Relaxed structures from a DFT study of Ni on Mg's site in MgAl2O4 (Fd-3m)

They can include metastable forms and reference structures, such as a clean host or a free molecule. Learned potentials proposed many of the starting structures, and made any amorphous part.

A periodic cell (Al24Mg11NiO48, charge +4, net moment 4 μB), relaxed in DD-RSH-CAM with forces of up to 0.10 eV/Å left:
84
Lattice="-8.0847 -4.0424 4.0424 -4.0424 4.0424 8.0847 -4.0424 8.0847 -4.0424" pbc="T T T"
Al -4.026 5.999 -2.042
Al -6.063 8.036 -2.03
O -5.916 6.162 -1.923
O -4.115 6.218 -0.166
O -10.045 3.985 -0.062
O -5.916 7.974 -0.144
Al -2.054 2.012 0.003
Al -8.062 4.075 0.01
Al -6.006 6.064 -0.03
O -6.165 4.174 0.133
O -3.949 1.877 0.159
O -7.96 5.966 0.164
Ni -11.248 4.946 0.9
Mg -7.057 9.088 0.998
Mg -7.184 1.126 1.131
O -3.927 -0.005 1.894
O -10.212 1.874 1.905
O -2.184 1.876 1.906
O -7.968 4.21 1.921
O -6.067 5.956 1.904
Al -4.058 1.769 2.042
Al -6.102 4.051 2.017
Al -7.848 6.104 2.025
O -5.886 2.189 2.117
O -12.212 3.957 2.065
O -4.142 4.207 2.143
O -10.33 6.155 2.071
O -8.246 7.919 2.094
O -8.185 -0.155 2.153
Mg -9.113 3.066 3.005
Mg -5.077 -1.062 3.053
Mg -4.981 7.092 3.051
O -8.251 6.154 3.846
O -9.967 -0.154 3.938
O -4.148 2.147 3.871
O -5.928 3.944 3.915
O -10.011 7.948 3.882
O -8.168 -1.963 3.958
Al -8.079 0.029 4.042
Al -6.079 2.049 4.035
Al -8.095 8.071 4.039
O -6.183 0.142 4.146
O -7.991 1.93 4.138
Al -4.06 4.004 4.14
Al -12.121 4.066 4.063
O -10.216 4.18 4.147
Al -10.117 6.083 4.142
O -6.182 8.154 4.148
O -7.966 9.962 4.15
O -11.994 5.958 4.151
Mg -10.987 1.134 4.936
Mg -7.08 5.065 5.039
Mg -11.124 9.082 5.06
O -7.977 0.131 5.942
O -6.189 1.949 5.935
O -7.968 8.155 5.94
Al -6.074 0.115 6.044
Al -8.09 2.055 6.047
Al -10.1 4.071 5.996
O -3.92 4.14 5.977
O -11.988 4.184 5.959
O -10.214 5.967 5.98
Al -12.138 6.076 6.099
Al -14.149 8.045 6.073
Al -6.065 8.041 6.056
O -10.008 2.196 6.242
O -8.204 3.945 6.185
O -5.931 6.147 6.192
O -14.044 6.172 6.215
O -12.268 7.985 6.213
Mg -9.095 -1.059 7.044
Mg -5.047 3.009 7.08
Mg -9.087 7.082 7.11
O -8.253 2.149 7.974
O -9.968 4.226 7.967
O -12.278 6.225 8.007
Al -10.079 1.771 8.068
Al -7.993 4.004 8.06
Al -14.157 6.001 8.096
O -10.231 -0.002 8.204
O -11.959 1.874 8.184
O -6.157 4.141 8.2
O -10.213 1.88 9.948
Al -12.117 2.011 10.078

A periodic cell (Al24Mg11NiO48, charge +3, net moment 5 μB), relaxed in DD-RSH-CAM with forces of up to 0.17 eV/Å left:
84
Lattice="-8.0847 -4.0424 4.0424 -4.0424 4.0424 8.0847 -4.0424 8.0847 -4.0424" pbc="T T T"
Al -4.051 6.009 -2.046
O -5.941 6.18 -1.936
O -4.139 6.203 -0.167
O -10.051 3.943 -0.089
O -5.928 7.977 -0.15
Al -2.083 2.013 0.016
Al -8.04 4.046 0.014
Al -6.029 6.065 -0.026
O -3.946 1.906 0.124
O -6.158 4.167 0.117
O -7.939 5.952 0.136
Ni -11.218 4.914 0.902
Mg -7.074 1.006 1.021
Mg -7.063 9.077 1.002
O -3.936 0.121 1.905
O -10.227 1.881 1.898
O -2.128 1.908 1.905
O -7.963 4.173 1.908
O -6.125 5.965 1.901
Al -2.057 0 2.004
Al -4.037 2.034 2.025
Al -6.024 4.05 2.015
Al -7.958 6.053 2.016
O -5.94 2.149 2.137
O -12.216 3.948 2.056
O -4.124 3.944 2.142
O -10.039 5.852 2.077
O -8.27 7.924 2.096
O -8.182 -0.153 2.162
Mg -9.098 3.028 3.018
Mg -5.009 7.07 3.041
Mg -4.945 -0.895 3.163
O -9.959 -0.153 3.935
O -4.145 2.145 3.941
O -5.929 3.969 3.921
O -8.246 6.168 3.886
O -10.027 7.938 3.859
O -8.124 -1.963 3.963
Al -6.059 2.083 4.012
Al -4.037 4.037 4.041
Al -8.084 8.054 4.04
Al -8.066 0.03 4.054
O -7.955 1.923 4.143
Al -12.125 4.056 4.057
O -10.225 4.194 4.123
Al -10.132 6.074 4.14
O -7.976 9.96 4.133
O -6.165 0.143 4.219
O -12.016 5.962 4.164
O -6.182 8.15 4.151
Mg -11.131 0.992 4.984
Mg -7.095 5.055 5.043
Mg -11.148 9.091 5.049
O -6.19 2.025 5.945
O -12.003 4.161 5.946
O -7.977 8.165 5.937
O -7.93 0.135 5.954
Al -8.092 2.079 6.018
Al -10.112 4.07 6.045
O -3.897 4.175 5.961
O -10.232 5.965 5.976
Al -14.147 7.993 6.043
Al -6.056 0.253 6.084
O -9.996 2.145 6.07
Al -12.136 6.056 6.086
Al -6.062 8.066 6.071
O -8.23 3.95 6.175
O -14.045 6.155 6.197
O -5.95 6.152 6.197
O -12.275 7.969 6.207
Mg -9.085 -0.998 7.065
Mg -5.045 3.069 7.086
Mg -9.096 7.072 7.093
Al -10.115 2.014 7.854
O -8.25 2.13 7.96
O -10.018 3.885 7.969
O -12.268 6.19 7.991
Al -8.111 4.045 8.088
Al -14.15 5.985 8.096
O -10.191 0.175 8.229
O -11.934 1.924 8.234
O -6.188 4.164 8.201
Al -12.202 2.016 10.086
O -10.22 1.886 10.296

A periodic cell (Al24Mg11NiO48, charge +2, net moment 4 μB), relaxed in DD-RSH-CAM with forces of up to 0.16 eV/Å left:
84
Lattice="-8.0847 -4.0424 4.0424 -4.0424 4.0424 8.0847 -4.0424 8.0847 -4.0424" pbc="T T T"
Al -4.022 6.033 -2.028
O -5.91 6.202 -1.928
O -10.038 3.991 -0.058
O -4.135 6.207 -0.146
O -5.92 7.993 -0.14
Al -2.037 1.995 -0.007
Al -8.032 4.057 0.024
Al -6.044 6.08 -0.013
O -3.921 1.892 0.101
O -6.161 4.168 0.101
O -7.957 5.956 0.104
Mg -7.081 1.028 1.012
Ni -11.112 5.062 1.017
Mg -7.07 9.114 1.006
O -3.925 0.11 1.894
O -10.212 1.893 1.909
O -2.135 1.9 1.891
O -7.968 4.166 1.898
O -6.165 5.954 1.889
Al -2.036 0.006 2.008
Al -4.056 2.008 2.001
Al -6.072 4.043 1.992
Al -8.054 6.066 2.003
O -8.184 -0.123 2.149
O -5.956 2.143 2.125
O -4.156 3.933 2.097
O -12.179 3.989 2.078
O -10.046 6.132 2.081
O -8.216 7.956 2.117
Mg -5.043 -0.99 3.036
Mg -9.093 3.041 3.034
Mg -5.051 7.072 3.017
O -8.133 -1.987 3.947
O -9.966 -0.158 3.922
O -4.172 2.146 3.91
O -5.967 3.941 3.911
Al -4.133 4.049 3.926
O -8.221 6.165 3.899
O -9.998 7.953 3.906
Al -6.079 2.02 4.027
Al -8.084 8.061 4.034
Al -8.083 0.025 4.051
Al -12.115 4.056 4.067
Al -10.113 6.06 4.07
O -6.193 0.114 4.157
O -7.983 1.906 4.16
O -10.224 4.163 4.162
O -12.017 5.963 4.174
O -6.171 8.174 4.159
O -7.957 9.977 4.155
Mg -11.103 1.012 5.016
Mg -7.094 5.051 5.053
Mg -11.098 9.099 5.056
O -6.192 1.905 5.94
O -3.852 4.127 5.87
O -7.959 8.174 5.946
O -7.988 0.101 5.954
O -12.015 4.166 5.959
O -10.225 5.954 5.96
Al -6.075 0.017 6.053
Al -8.105 2.017 6.068
Al -10.109 4.044 6.07
Al -12.118 6.06 6.086
Al -14.053 8.109 6.146
Al -6.059 8.066 6.063
O -10.01 2.112 6.201
O -8.211 3.917 6.183
O -5.891 6.131 6.181
O -14.031 6.211 6.22
O -12.231 7.991 6.212
Mg -9.095 -1.053 7.062
Mg -5.088 2.951 7.102
Mg -9.089 7.065 7.078
O -8.224 2.109 7.981
O -10.004 3.937 7.978
O -12.26 6.209 7.991
Al -10.121 2.08 8.094
Al -8.092 4.035 8.079
Al -14.143 6.019 8.105
O -12.015 1.903 8.19
O -6.164 4.141 8.183
O -10.317 0.077 8.3
O -10.217 1.907 10.001
Al -12.095 2.083 10.062

A periodic cell (Al24Mg11NiO48, charge +1, net moment 3 μB), relaxed in DD-RSH-CAM:
84
Lattice="-8.0847 -4.0424 4.0424 -4.0424 4.0424 8.0847 -4.0424 8.0847 -4.0424" pbc="T T T"
Al -4.027 6.032 -2.034
O -5.919 6.196 -1.925
O -10.046 3.979 -0.058
O -4.135 6.2 -0.145
O -5.92 7.982 -0.142
Al -2.042 2.004 0.009
Al -8.059 4.055 0.007
Al -6.047 6.07 -0.013
O -3.928 1.903 0.113
O -6.167 4.165 0.104
O -7.961 5.956 0.103
Mg -7.083 1.009 1.017
Ni -11.115 5.052 1.007
Mg -7.071 9.093 1.006
O -3.929 0.113 1.904
O -10.214 1.891 1.908
O -2.13 1.903 1.903
O -7.967 4.162 1.899
O -6.165 5.956 1.891
Al -2.042 0.009 2.005
Al -4.047 2.022 2.019
Al -6.05 4.043 2.016
Al -8.057 6.055 2.003
O -5.951 2.139 2.131
O -4.149 3.929 2.124
O -12.18 3.979 2.076
O -10.046 6.123 2.076
O -8.219 7.945 2.119
O -8.188 -0.144 2.158
Mg -5.053 -1.005 3.022
Mg -9.091 3.036 3.031
Mg -5.043 7.065 3.028
O -9.965 -0.144 3.935
O -4.155 2.135 3.924
O -5.946 3.935 3.92
O -8.223 6.161 3.9
O -10.003 7.945 3.903
O -8.142 -1.965 3.981
Al -6.062 2.031 4.036
Al -4.04 4.04 4.03
Al -8.088 8.065 4.034
Al -8.072 0.024 4.051
Al -12.115 4.055 4.064
Al -10.119 6.055 4.065
O -6.177 0.114 4.153
O -7.97 1.913 4.152
O -10.223 4.162 4.155
O -12.019 5.956 4.161
O -6.177 8.176 4.157
O -7.97 9.975 4.152
Mg -11.106 1.009 5.04
Mg -7.072 5.053 5.05
Mg -11.116 9.093 5.052
O -7.97 0.114 5.945
O -6.178 1.911 5.945
O -3.925 4.152 5.948
O -7.966 8.176 5.945
Al -6.074 0.025 6.048
O -12.019 4.166 5.956
O -10.231 5.956 5.957
Al -8.086 2.031 6.061
Al -10.107 4.043 6.072
Al -12.135 6.07 6.076
Al -6.055 8.062 6.067
O -9.992 2.139 6.171
O -8.202 3.935 6.177
O -14.048 6.196 6.204
O -5.923 6.157 6.199
O -12.265 7.982 6.202
Mg -9.1 -1.005 7.07
Mg -5.054 3.027 7.068
Mg -9.094 7.065 7.079
O -8.199 2.135 7.968
O -9.998 3.929 7.973
O -12.267 6.2 7.987
Al -10.104 2.022 8.076
Al -8.092 4.04 8.082
Al -14.157 6.032 8.095
O -10.219 0.113 8.194
O -12.009 1.903 8.194
O -6.174 4.152 8.197
O -10.219 1.903 9.992
Al -10.117 0.009 10.08
Al -12.114 2.004 10.081

A periodic cell (Al24Mg11NiO48, net moment 2 μB), relaxed in DD-RSH-CAM with forces of up to 0.14 eV/Å left:
84
Lattice="-8.0847 -4.0424 4.0424 -4.0424 4.0424 8.0847 -4.0424 8.0847 -4.0424" pbc="T T T"
Al -4.04 6.057 -2.022
Al -6.064 8.081 -2.021
O -5.945 6.177 -1.911
O -9.977 3.915 -0.109
O -4.154 6.172 -0.112
O -5.946 7.971 -0.115
Al -2.035 2.026 -0.01
Al -8.076 4.038 -0.001
Al -6.059 6.063 -0.002
O -3.93 1.903 0.113
O -6.17 4.155 0.112
O -7.966 5.946 0.114
Mg -7.069 1.01 1.007
Ni -11.123 5.061 0.998
Mg -7.071 9.094 1.009
O -3.927 0.112 1.905
O -10.223 1.9 1.9
O -2.13 1.901 1.9
O -7.959 4.156 1.903
O -6.171 5.948 1.905
Al -4.04 2.017 2.021
Al -6.057 4.04 2.019
Al -8.077 6.06 2.02
O -8.203 -0.11 2.122
O -5.944 2.132 2.133
O -12.231 3.915 2.144
O -4.153 3.925 2.134
O -9.978 6.168 2.144
O -8.199 7.967 2.129
Mg -5.051 -1.015 3.033
Mg -9.107 3.044 3.015
Mg -5.05 7.072 3.03
O -8.228 -1.882 3.895
O -10 -0.11 3.92
O -4.153 2.133 3.926
O -5.944 3.926 3.926
O -8.194 6.177 3.928
O -9.993 7.967 3.923
Al -8.094 0.017 4.028
Al -6.063 2.022 4.038
Al -12.124 4.038 4.046
Al -4.038 4.038 4.04
Al -10.102 6.06 4.045
Al -8.084 8.083 4.038
O -7.973 1.916 4.15
O -6.178 8.194 4.148
O -6.184 0.11 4.154
O -10.22 4.156 4.164
O -12.008 5.945 4.157
O -7.968 9.99 4.154
Mg -7.075 5.046 5.047
Mg -11.115 1.01 5.054
Mg -11.114 9.093 5.051
O -7.968 0.11 5.939
O -6.179 1.91 5.943
O -7.974 8.194 5.945
O -12.011 4.155 5.952
O -3.923 4.159 5.95
O -10.217 5.948 5.951
Al -6.061 0.004 6.061
Al -8.084 2.021 6.06
Al -10.103 4.04 6.065
Al -12.124 6.062 6.063
Al -14.144 8.081 6.058
Al -6.068 8.084 6.055
O -9.989 2.133 6.179
O -8.196 3.926 6.178
O -14.033 6.177 6.177
O -5.957 6.18 6.165
O -12.238 7.971 6.177
Mg -9.09 -1.016 7.071
Mg -5.049 3.032 7.074
Mg -9.092 7.072 7.073
O -8.197 2.132 7.969
O -9.988 3.924 7.97
O -12.235 6.173 7.968
Al -10.102 2.017 8.083
Al -8.082 4.038 8.084
Al -14.145 6.057 8.083
O -10.217 0.111 8.195
O -12.009 1.903 8.192
O -6.173 4.159 8.2
O -10.222 1.902 9.993
Al -12.133 2.026 10.088

A periodic cell (Al24Mg11NiO48, charge -1, net moment 1 μB), relaxed in DD-RSH-CAM with forces of up to 0.16 eV/Å left:
84
Lattice="-8.0847 -4.0424 4.0424 -4.0424 4.0424 8.0847 -4.0424 8.0847 -4.0424" pbc="T T T"
Al -4.042 6.097 -2.021
Al -6.053 8.083 -2.014
O -5.968 6.166 -1.899
O -9.927 3.886 -0.181
O -4.163 6.165 -0.093
O -5.968 7.968 -0.093
Al -2.019 2.028 -0.013
Al -8.083 4.045 -0.01
Al -6.062 6.067 0.001
O -3.936 1.91 0.111
O -6.171 4.154 0.115
O -7.955 5.951 0.118
Ni -11.027 5.123 0.93
Mg -7.063 1.018 1.001
Mg -7.073 9.106 1.006
O -3.941 0.108 1.913
O -10.216 1.915 1.9
O -2.146 1.911 1.904
O -7.955 4.158 1.907
O -6.174 5.95 1.914
Al -10.109 0.018 2.012
Al -4.042 2.015 2.019
Al -6.062 4.045 2.017
Al -8.084 6.074 2.028
Al -10.091 8.084 2.024
O -8.203 -0.088 2.109
O -5.945 2.139 2.132
O -4.156 3.929 2.134
O -8.174 7.998 2.141
O -12.298 3.892 2.188
O -9.923 6.231 2.201
Mg -9.114 3.057 3.006
Mg -5.053 7.087 3.026
Mg -5.078 -1.041 3.06
O -8.267 -1.857 3.859
O -10.007 -0.091 3.917
O -4.156 2.14 3.923
O -5.946 3.93 3.925
O -8.167 6.198 3.949
O -9.976 7.997 3.941
Al -8.087 -0.003 4.029
Al -6.065 2.027 4.043
Al -12.126 4.044 4.023
Al -4.036 4.044 4.036
Al -10.089 6.071 4.037
Al -8.075 8.104 4.045
O -7.974 1.921 4.149
O -6.169 8.216 4.149
O -6.174 0.134 4.152
O -10.209 4.157 4.165
O -12 5.953 4.155
O -7.963 10.001 4.153
Mg -7.073 5.05 5.049
Mg -11.111 9.106 5.045
Mg -11.118 1.014 5.056
O -7.965 0.122 5.944
O -12.003 4.156 5.945
O -3.924 4.16 5.928
O -10.204 5.952 5.946
O -7.967 8.22 5.947
O -6.169 1.921 5.954
Al -8.076 2.025 6.055
Al -10.102 4.045 6.055
Al -12.115 6.064 6.05
O -5.971 6.196 6.147
Al -14.133 8.086 6.058
O -9.987 2.136 6.174
O -8.196 3.928 6.176
O -14.015 6.17 6.15
O -12.213 7.966 6.15
Mg -9.073 -1.029 7.054
Mg -5.026 3.063 7.094
Mg -9.087 7.089 7.063
O -8.197 2.137 7.962
O -9.988 3.931 7.963
O -12.214 6.169 7.951
Al -10.102 2.021 8.076
Al -8.084 4.043 8.089
Al -14.139 6.084 8.076
O -10.211 0.111 8.181
O -12.011 1.91 8.187
O -6.194 4.158 8.196
O -10.217 1.912 9.966
Al -12.132 2.031 10.104

A periodic cell (Al24Mg11NiO48, charge -2), relaxed in DD-RSH-CAM with forces of up to 0.16 eV/Å left:
84
Lattice="-8.0847 -4.0424 4.0424 -4.0424 4.0424 8.0847 -4.0424 8.0847 -4.0424" pbc="T T T"
Al -4.038 6.088 -2.024
Al -6.048 8.065 -2.011
O -5.973 6.14 -1.902
O -9.925 3.855 -0.189
O -4.161 6.142 -0.087
O -5.974 7.949 -0.086
Al -2.046 1.99 -0.017
Al -8.108 4.034 -0.01
Al -6.063 6.051 -0.008
O -3.944 1.899 0.114
O -6.17 4.146 0.108
O -7.942 5.936 0.114
Mg -7.064 1.007 1.03
Ni -11.127 5.866 0.988
Mg -7.088 9.098 0.995
O -3.963 0.095 1.933
O -10.207 1.887 1.911
O -2.175 1.885 1.905
O -7.933 4.141 1.905
O -6.165 5.945 1.911
Al -4.049 2.002 2.031
Al -6.048 4.043 2.001
Al -8.062 6.049 2.025
O -8.184 -0.13 2.138
O -5.939 2.16 2.117
O -4.144 3.933 2.116
O -8.188 7.975 2.135
O -12.302 3.855 2.19
O -9.871 6.138 2.246
Mg -9.124 3.069 2.993
Mg -5.052 7.081 3.025
Mg -5.142 -1.07 3.116
O -8.337 -2.021 3.779
O -9.979 -0.13 3.932
O -4.141 2.16 3.915
O -5.927 3.957 3.908
O -9.982 7.974 3.929
Al -12.128 4.034 4.007
Al -3.999 4.033 4.012
O -8.16 6.194 3.958
Al -8.075 8.089 4.042
Al -8.036 -0.06 4.08
O -6.127 0.272 4.13
O -7.971 1.973 4.145
Al -6.067 2.088 4.051
Al -10.093 6.048 4.055
O -10.212 4.14 4.184
O -12.004 5.936 4.174
O -6.163 8.209 4.15
O -7.966 9.978 4.151
Mg -7.075 5.039 5.041
Mg -11.124 9.096 5.028
Mg -11.086 1.006 5.054
O -12.009 4.146 5.946
O -3.915 4.129 5.89
Al -6.077 -0.013 6.041
O -7.987 0.271 5.99
O -6.154 1.982 5.962
O -10.204 5.946 5.952
O -7.966 8.209 5.954
Al -8.066 2.087 6.05
Al -10.116 4.043 6.069
Al -12.123 6.05 6.053
O -14.018 6.143 6.145
O -5.991 6.189 6.125
O -12.206 7.948 6.144
Al -14.13 8.067 6.066
O -9.999 2.16 6.178
O -8.209 3.956 6.188
Mg -9.001 -1.072 6.973
Mg -5.004 3.087 7.115
Mg -9.09 7.08 7.066
O -8.203 2.159 7.976
O -10.002 3.931 7.973
O -12.205 6.143 7.955
Al -10.088 2 8.069
Al -8.107 4.032 8.116
Al -14.141 6.088 8.08
O -10.182 0.093 8.151
O -12.005 1.901 8.171
O -6.229 4.13 8.205
O -10.21 1.888 9.943
Al -12.132 1.99 10.069
Al -14.14 4.038 10.104

A periodic cell (Al24Mg11NiO48, charge -2), relaxed in DD-RSH-CAM:
84
Lattice="-8.0847 -4.0424 4.0424 -4.0424 4.0424 8.0847 -4.0424 8.0847 -4.0424" pbc="T T T"
Al -4.034 6.104 -2.023
Al -6.053 8.078 -2.018
O -5.965 6.16 -1.9
O -9.939 3.888 -0.173
O -4.156 6.163 -0.091
O -5.966 7.964 -0.092
Al -2.062 1.99 -0.035
Al -8.105 4.049 -0.005
Al -6.058 6.064 -0.005
O -3.954 1.896 0.104
O -6.166 4.155 0.107
O -7.936 5.945 0.123
Mg -7.067 1.007 1.025
Ni -11.127 5.632 0.99
Mg -7.084 9.106 0.998
O -3.968 0.09 1.931
O -10.207 1.905 1.909
O -2.179 1.89 1.898
O -7.93 4.145 1.91
O -6.16 5.947 1.916
Al -10.101 0.008 2.016
Al -4.05 1.996 2.022
Al -6.049 4.04 2.002
Al -8.052 6.059 2.044
Al -10.103 8.061 2.014
O -8.192 -0.124 2.128
O -5.939 2.152 2.116
O -4.148 3.926 2.113
O -8.173 7.991 2.147
O -12.291 3.887 2.179
O -9.841 6.149 2.276
Mg -9.114 3.068 3.002
Mg -5.057 7.092 3.032
Mg -5.133 -1.074 3.104
O -8.377 -2.035 3.74
O -9.989 -0.125 3.925
O -4.142 2.151 3.906
O -5.932 3.939 3.908
O -9.97 7.991 3.944
Al -6.067 2.062 4.05
Al -12.121 4.05 4.012
Al -4.005 4.025 4.008
O -8.135 6.208 3.982
Al -8.069 8.103 4.048
Al -8.047 -0.08 4.07
O -6.126 0.233 4.142
O -7.973 1.945 4.144
Al -10.074 6.059 4.065
O -10.206 4.145 4.188
O -11.994 5.946 4.181
O -6.162 8.234 4.152
O -7.96 9.999 4.156
Mg -11.093 1.007 5.049
Mg -7.076 5.024 5.041
Mg -11.117 9.107 5.033
O -3.917 4.124 5.879
O -7.975 0.233 5.991
O -6.153 1.964 5.963
O -12.01 4.156 5.951
O -10.201 5.947 5.957
O -7.965 8.233 5.955
Al -8.067 2.061 6.05
Al -10.115 4.039 6.068
Al -12.122 6.064 6.06
O -6.02 6.206 6.097
Al -14.133 8.077 6.065
O -10.001 2.152 6.177
O -8.209 3.939 6.185
O -14.017 6.159 6.151
O -12.207 7.965 6.15
Mg -9.012 -1.073 6.985
Mg -5.008 3.089 7.108
Mg -9.086 7.092 7.059
O -8.21 2.151 7.974
O -10.003 3.926 7.97
O -12.207 6.162 7.961
Al -10.095 1.997 8.066
Al -8.108 4.026 8.112
Al -14.139 6.105 8.082
O -10.186 0.09 8.15
O -12.012 1.896 8.164
O -6.237 4.123 8.199
O -10.22 1.889 9.937
Al -12.152 1.99 10.055

A periodic cell (Al24Mg11NiO48, charge +4, net moment 4 μB), relaxed in DD-RSH-CAM with forces of up to 0.16 eV/Å left:
84
Lattice="-8.0847 -4.0424 4.0424 -4.0424 4.0424 8.0847 -4.0424 8.0847 -4.0424" pbc="T T T"
Al -4.033 5.999 -2.027
Al -6.131 7.973 -1.953
O -5.944 6.146 -1.907
O -4.123 6.178 -0.15
Al -2.079 2.101 -0.116
O -10.088 3.954 -0.083
O -5.92 7.96 -0.127
Al -6.015 6.049 0.013
O -3.938 1.919 0.12
Al -8.075 4.155 0.101
O -6.184 4.175 0.14
O -7.954 5.986 0.136
Ni -11.269 4.932 0.907
Mg -7.042 0.984 1.027
Mg -7.092 9.077 0.988
O -3.944 0.121 1.914
O -2.09 1.847 1.854
O -10.205 1.901 1.855
O -8 4.208 1.929
O -6.133 5.96 1.908
Al -4.142 2.008 1.999
Al -6.029 4.055 2.025
Al -7.956 6.096 2.03
O -8.17 -0.13 2.137
O -5.985 2.152 2.121
O -12.22 3.924 2.082
O -4.117 3.898 2.112
O -10.072 5.863 2.076
O -8.263 7.939 2.118
Mg -5.071 -1.002 3.048
Mg -9.1 3.021 3.038
Mg -5.015 7.052 3.05
O -9.956 -0.117 3.916
O -4.146 2.128 3.891
O -5.928 3.95 3.899
O -8.237 6.167 3.888
O -10.034 7.907 3.859
O -8.155 -1.938 3.952
Al -8.052 0.043 4.044
Al -6.071 2.076 4.022
Al -12.097 4.01 4.048
Al -4.024 4.032 4.013
Al -8.092 8.057 4.042
Al -10.104 6.037 4.15
O -6.173 8.204 4.122
O -8.022 9.974 4.144
O -6.158 0.138 4.195
O -7.959 1.925 4.163
O -10.215 4.163 4.159
O -12.01 5.93 4.154
Mg -11.089 1.019 5.049
Mg -7.074 5.048 5.028
Mg -11.085 9.081 5.035
O -7.906 0.122 5.949
O -12.013 4.135 5.949
O -3.935 4.158 5.944
O -7.968 8.169 5.928
O -6.174 2.019 5.952
O -10.248 5.948 5.976
Al -12.169 5.961 5.993
Al -6.042 0.24 6.064
Al -8.093 2.077 6.061
Al -10.098 4.03 6.088
O -9.965 2.138 6.185
O -8.188 3.962 6.208
O -14.063 6.171 6.182
O -5.924 6.18 6.151
O -12.251 7.882 6.315
Mg -8.992 -0.956 7.098
Mg -5.053 3.088 7.083
Mg -9.115 7.085 7.089
O -12.266 6.3 7.908
O -8.159 2.151 7.987
O -9.999 3.922 7.982
Al -10.079 2.005 8.088
Al -8.137 4.063 8.102
Al -14.25 6.043 8.05
O -10.176 0.083 8.207
O -11.97 1.885 8.187
O -6.129 4.281 8.318
O -10.186 1.868 10
Al -10.178 -0.023 10.085
Al -12.099 2.018 10.052
Al -14.119 4.05 10.069

A periodic cell (Al24Mg11NiO48, charge +2), relaxed in DD-RSH-CAM with forces of up to 0.23 eV/Å left:
84
Lattice="-8.0847 -4.0424 4.0424 -4.0424 4.0424 8.0847 -4.0424 8.0847 -4.0424" pbc="T T T"
Al -3.999 5.982 -2.055
O -5.88 6.224 -1.941
O -4.101 6.242 -0.187
O -5.882 7.998 -0.182
O -10.244 3.911 -0.101
Al -2.081 1.982 0.03
Al -7.994 4.058 -0.005
Al -6.02 6.089 -0.035
O -3.939 1.898 0.121
O -6.147 4.185 0.092
O -7.972 5.961 0.097
Mg -7.096 1.002 1.03
Ni -10.998 5.044 1.014
Mg -7.079 9.088 0.983
O -3.945 0.11 1.909
O -10.198 1.867 1.91
O -2.144 1.896 1.903
O -7.994 4.193 1.873
O -6.145 5.969 1.866
Al -2.081 0.021 1.986
Al -4.065 2.024 2.021
Al -6.036 4.047 2.013
O -12.083 4.062 1.958
Al -7.999 6.075 2
O -5.966 2.152 2.123
O -4.149 3.935 2.107
O -10.216 6.198 2.129
O -8.231 7.925 2.109
O -8.159 -0.195 2.206
Mg -5.084 -0.998 3.018
Mg -9.094 3.049 3.035
Mg -5.028 7.059 3.026
O -4.165 2.136 3.911
O -5.952 3.951 3.902
O -8.235 6.155 3.878
O -9.998 7.966 3.938
O -9.926 -0.186 3.962
Al -6.062 2.047 4.04
Al -4.041 4.034 4.009
Al -8.094 8.047 4.039
O -8.04 -2.078 4.099
Al -8.056 0.07 4.082
Al -12.098 4.085 4.108
Al -10.143 6.083 4.09
O -6.184 0.131 4.167
O -7.971 1.935 4.153
O -10.228 4.187 4.155
O -12.036 5.97 4.188
O -6.165 8.144 4.169
O -7.971 9.926 4.154
Mg -11.089 1.013 5.033
Mg -7.07 5.052 5.057
Mg -11.129 9.109 5.062
O -3.941 4.137 5.913
O -7.982 0.158 5.955
O -6.178 1.932 5.952
O -12.018 4.171 5.968
O -10.247 5.968 5.97
O -7.942 8.144 5.964
Al -6.094 0.057 6.074
Al -8.091 2.055 6.071
Al -10.107 4.052 6.083
Al -12.152 6.073 6.085
O -9.996 2.152 6.167
O -8.21 3.951 6.184
O -5.886 6.127 6.241
O -14.05 6.166 6.194
O -12.293 7.994 6.234
Mg -9.091 -1.011 7.05
Mg -5.037 3.033 7.089
Mg -9.093 7.051 7.084
O -8.207 2.145 7.975
O -10.012 3.932 7.98
O -12.289 6.226 8.003
Al -10.101 2.016 8.067
Al -8.114 4.036 8.085
Al -14.173 5.992 8.083
O -10.219 0.103 8.18
O -12.005 1.897 8.182
O -6.19 4.149 8.203
O -10.228 1.88 9.991
Al -12.098 1.97 10.04
Al -10.145 -0.02 10.051
Al -14.116 3.993 10.126
